C12H10CuN12 in P-1 by DFT-LDA → maximum site-projected spin moment 0.553 Bohr magnetons
orthorhombic CrBrI₂ in Ama2 by r²SCAN (remark: not the ground state) → maximum site-projected spin moment 3.145 Bohr magnetons
tetragonal MnGe₄S₅ in I4, (101)-layered antiferromagnetic order by GGA-PBEsol → maximum site-projected spin moment 4.132 Bohr magnetons, energy difference ΔE with respect to the ferromagnetically initialised state -64.38 meV per Mn atom
tetragonal GdAuOSe in P4/nmm by PBEsol+U → maximum site-projected spin moment 6.853 Bohr magnetons
hexagonal U₃O₈ by PBEsol+U+SOC → maximum site-projected spin moment 0.438 Bohr magnetons, magnitude of the largest atomic orbital magnetic moment 1.039 Bohr magnetons
double perovskite Ca₂CoTeO₆, in the ferromagnetic phase by N12 → maximum site-projected spin moment 2.493 Bohr magnetons [experiment: Ca2CoTeO6 (P21/c): ordered moment = 2.37 μB (for Co, at 2.2 K, by neutron diffraction, on a powder)]
rhombohedral NaHoS₂ in R3̄m by r2SCAN50 (remark: not the ground state) → maximum site-projected spin moment 3.959 Bohr magnetons
Cs2MnF5 in P4/mmm by LDA+U (remark: not the ground state) → maximum site-projected spin moment 3.732 Bohr magnetons
triclinic CuS₂O₇ in P1̄ by HSE → maximum site-projected spin moment 0.815 Bohr magnetons
rhombohedral H₆VO₃F₃ in R3m, external pressure of 1.5 GPa by v2-sregTM → maximum site-projected spin moment 1.823 Bohr magnetons
α-Sr₂VO₄, (100) biaxial strain, ε = -0.5% by HSE (remark: doubtful: the cells may be in different spin or electronic states, so their differences needn't come from the stated change) → maximum site-projected spin moment 0.946 Bohr magnetons
tetragonal UNTe in P4/nmm by HSEsol → maximum site-projected spin moment 0.972 Bohr magnetons